First-principles data

CrNa2O4 in R-3, -1% biaxial strain in the (0001) plane
functional: GGA-PBEsol
atomic volume: 15.0 A^3/atom
experiment: unstrained CrNa2O4 (Cmcm): volume 13.84 Å³/atom (diffraction)

HfCe2O6 in P-3m1, -1% uniaxial strain along [0001]
functional: DFT-LDA
atomic volume: 12.0 A^3/atom

Fe2WMoAs4 in Pm
functional: HSE
atomic volume: 15.8 A^3/atom

RuRbS2 in C2/c, at 6 GPa
functional: r²SCAN
atomic volume: 22.1 A^3/atom

RuPrNaH6 in P4/nmm
functional: PET-OMat-S (machine-learned potential)
atomic volume: 11.4 A^3/atom

Au7Ta5 in C2/m
functional: GGA-PBEsol
atomic volume: 16.9 A^3/atom

Zn7Ru in Fm-3m
functional: GGA-PBEsol
atomic volume: 13.6 A^3/atom

CuPd3Pt2 in P4/mmm, +1.6% uniaxial strain along [100]
functional: PET-OMat-S (machine-learned potential)
atomic volume: 14.8 A^3/atom

HfMnIr in Imma
functional: GGA-PBEsol
atomic volume: 15.2 A^3/atom

NiTiO3 in R-3, R-3 order with 62% unlike pairs
functional: rigid-ion Morse (force field)
remark: not the ground state
atomic volume: 10.6 A^3/atom

SnSbF5 in P1
functional: rev-vdW-DF2
atomic volume: 16.1 A^3/atom

TiGaInScO6 in R3
functional: GGA-PBEsol
atomic volume: 11.2 A^3/atom

wurtzite ZnSe in P6_3mc, -1.5% uniaxial strain along [11-20]
functional: DFT-LDA
atomic volume: 21.7 A^3/atom
experiment: unstrained ZnSe (P63mc): volume 22.39 Å³/atom (diffraction)

Ag2LiCl3 in Fmmm
functional: r²SCAN
atomic volume: 20.2 A^3/atom

Ni2Ta3 in I4/mmm
functional: EAM (force field)
atomic volume: 15.1 A^3/atom

CrO in P4_2/mmc
functional: SevenNet-0 (machine-learned potential)
remark: not the ground state
atomic volume: 12.5 A^3/atom

MoNbHfS6 in R3
functional: DFT-LDA
remark: not the ground state; doubtful
atomic volume: 17.9 A^3/atom

α-Ga4GeO8 in C2/m, +3% uniaxial strain along [010]
functional: GFN1-xTB (tight binding)
atomic volume: 11.6 A^3/atom
experiment: unstrained Ga4GeO8 (C2/m): volume 10.84 Å³/atom (diffraction)

BiLuBa2O6 in P4/mmm, P4/mmm order with 33% unlike pairs
functional: MACE-MPA-0 (machine-learned potential)
atomic volume: 16.2 A^3/atom

GaB2As3 in Imm2
functional: GGA-PBEsol
atomic volume: 16.2 A^3/atom

C30H12O4 in P-1, at 6 GPa
functional: rVV10
atomic volume: 7.9 A^3/atom
experiment: C30H12O4 (P-1) at ambient pressure: volume 9.88 Å³/atom (298 K, diffraction)

ZrHfMg2N4 in P2/m, +2% biaxial strain in the (001) plane
functional: r²SCAN
atomic volume: 11.7 A^3/atom

Al2In2NAs3 in P3m1
functional: r²SCAN
atomic volume: 22.2 A^3/atom

Ag2ZnSiSSe3 in Cm
functional: GAM
atomic volume: 25.3 A^3/atom

V2MnBaK2O8 in P-3m1, +2% biaxial strain in the (11-20) plane
functional: GGA-PBEsol
atomic volume: 14.8 A^3/atom
experiment: unstrained V2MnBaK2O8 (P-3m1): volume 15.02 Å³/atom (293 K, diffraction)

MnS in P6_3mc
functional: GGA-PBEsol
remark: not the ground state
atomic volume: 21.2 A^3/atom
experiment: MnS (F-43m): volume 21.95 Å³/atom (diffraction)

HgCdAg4Br8 in Amm2
functional: GGA-PBEsol
atomic volume: 30.7 A^3/atom

ScSn2TaO6 in Fm-3m
functional: SevenNet-0 (machine-learned potential)
atomic volume: 13.7 A^3/atom

C3H2F6O4S2 in P2_1
functional: HSE06+D3
atomic volume: 12.7 A^3/atom
experiment: volume 13.13 Å³/atom (294 K, diffraction)

GaY4Mg3 in P4/mmm
functional: PET-OMat-S (machine-learned potential)
atomic volume: 26.2 A^3/atom

Mg2SSe in Fmmm
functional: GGA-PBEsol
atomic volume: 18.8 A^3/atom

CoCaAs2 in P4/nmm, at 6 GPa
functional: r²SCAN
atomic volume: 17.5 A^3/atom